Calculations on MnS in I-4m2 ((001) in-plane biaxial strain of +2%, no out-of-plane cell relaxation) with DFT (PBE) yield a largest single-site spin moment (m_max) of 3.948 μ_B, a strain energy E_s of 6.276 meV atom⁻¹ and an average in-plane stress (σ_xx + σ_yy)/2 (tensile > 0) of 2.201 GPa. As measured, unstrained MnS (α, Fm-3m) has an ordered moment of 5 μB (for Mn, low temperature, neutron diffraction).
With DFT (PBE), we obtain for NbO4Ti in I4_1md a largest single-site spin moment (m_max) of 0.333 μ_B.
Calculations on AgCo2O8V3 in P-1 with PBE+U yield a largest single-site spin moment (m_max) of 2.690 μ_B.
With DFT (PBEsol), we obtain for BaMnO3 in P63mc (-0.75% biaxial strain in the (0001) plane) a largest single-site spin moment (m_max) of 2.682 μ_B, a strain energy E_s of 1.255 meV atom⁻¹ and an average in-plane stress (σ_xx + σ_yy)/2 (tensile > 0) of -1.614 GPa. In experiments on unstrained BaMnO3 (P63/mmc), the ordered moment is 1.31 μB (for Mn, 1.7 K, neutron powder diffraction).
With HSEsol, we obtain for Re2SeSn2Te7 in P3m1 (remark: doubtful) a largest single-site spin moment (m_max) of 0.488 μ_B.
Calculations on Fe2Li6Zn5 in I-43m with DFT (PBE) yield a largest single-site spin moment (m_max) of 2.350 μ_B.
With HSE06 hybrid DFT, we obtain for WVO4 in Cmmm (spins alternating (010) planes) a largest single-site spin moment (m_max) of 1.453 μ_B.
Calculations on Cr2Fe3NiO8 in C2/m with PBE+U yield a largest single-site spin moment (m_max) of 4.270 μ_B.